Calculated properties

LiBiHfTiO6 (F-43m) (at 12 GPa) was studied in HSEsol, where its calculated direct gap E_g,dir equals 2.631 eV. HfO2 (P6422) (at 1 GPa) was studied in GGA-PBE (remark: doubtful: the cell's symmetry or starting geometry may have kept it from a lower structure), where its calculated direct gap E_g,dir equals 4.581 eV. In experiments on HfO2 (monoclinic, P21/c) at ambient pressure, the smallest direct gap is 5.61 eV (powder, 300 K, diffuse reflectance). NiO2 (Fd-3m) (-1% biaxial strain in the (001) plane) was studied in LDA (remark: doubtful: the k-points may have missed a band edge, or a crossing of bands), where its calculated direct gap E_g,dir equals 1.100 eV. Within HSE06, a sheet of GeSb2SeTe3 (-0.5% uniaxial strain along a shortest lattice vector) is found to have a calculated direct gap E_g,dir of 0.739 eV. Within HSE06@PBE, demicheleite-(Cl) (BiSCl) (Pnma) is found to have a calculated direct gap E_g,dir of 2.515 eV. As measured, it has a band gap of 1.89 eV (SbSI type). Within HSE06, a sheet of ScAsSe2Te is found to have a calculated direct gap E_g,dir of 0.576 eV. PbCdSSe (R3m) was studied in HSE06@PBE, where its calculated direct gap E_g,dir equals 1.414 eV. Within LDA, Pb4S2SeTe (Pm) (+2.25% biaxial strain in the (100) plane, other dimensions held) is found to have a calculated direct gap E_g,dir of 0.441 eV. Within optB88-vdW, AlB4N3As2 (Cm) (at 4 GPa) (remark: doubtful: the gap is so narrow that the bands may be crossed or inverted) is found to have a calculated direct gap E_g,dir of 1.064 eV. Within LDA, a two-dimensional crystal of BiSbSeTe2 (remark: doubtful) is found to have a calculated direct gap E_g,dir of 1.183 eV. NaLiCrO4 (Cmcm) (+2.25% shear strain between [001] and [100]) was studied in HSE06, where its calculated direct gap E_g,dir equals 4.028 eV. Within HSE03, Cs2LiAlH6 (Fm-3m) is found to have a calculated direct gap E_g,dir of 3.554 eV. Within GGA-PBE, tetragonal perovskite KNbO3 (-1.6% biaxial strain in the (001) plane) is found to have a calculated direct gap E_g,dir of 2.573 eV. WMoS4 (P-6m2) (-2% biaxial strain in the (0001) plane) was studied in HSE06, where its calculated direct gap E_g,dir equals 2.436 eV. As measured, unstrained Mo0.5W0.5S2 (alloy, P63/mmc) has a smallest direct gap of 1.86 eV (300 K, A exciton transition energy, exciton binding not added). A sheet of Bi2SeTe2 was studied in LDA, where its calculated direct gap E_g,dir equals 1.215 eV. Within GW (G0W0 from PBE), In2Al3As5 (R3m) (+3% biaxial strain in the (0001) plane) is found to have a calculated direct gap E_g,dir of 1.311 eV. cubic SrHfO3 (Pm-3m) (at 3 GPa) was studied in HSE06, where its calculated direct gap E_g,dir equals 5.795 eV. When SrHfO3 (Pnma) is measured, the band gap is 6.1 eV (film, spectroscopic ellipsometry). Within HSE06, ordered Hf0.5Ti0.5O2 (P-4m2) (at 3 GPa) is found to have a calculated direct gap E_g,dir of 4.011 eV. HfZrS3Se (P3m1) (+2% uniaxial strain along [0001], other dimensions held) was studied in LDA, where its calculated direct gap E_g,dir equals 1.135 eV. CaMg2Sb2 (P-3m1) was studied in PBE0@PBE, where its calculated direct gap E_g,dir equals 2.589 eV. Within GGA-PBE, 2H-CuAlO2 (P63/mmc) is found to have a calculated direct gap E_g,dir of 2.553 eV. Ga2B2N3As (Pmm2) (at 4 GPa) was studied in HSE06@PBE, where its calculated direct gap E_g,dir equals 2.099 eV. Within HSE06@PBE, In2GaAlO6 (P-6m2) (-1.6% uniaxial strain along [0001]) is found to have a calculated direct gap E_g,dir of 3.526 eV. Within r²SCAN, MgGe2ZrO5 (P3m1) (+1.5% biaxial strain in the (0001) plane) is found to have a calculated direct gap E_g,dir of 1.589 eV.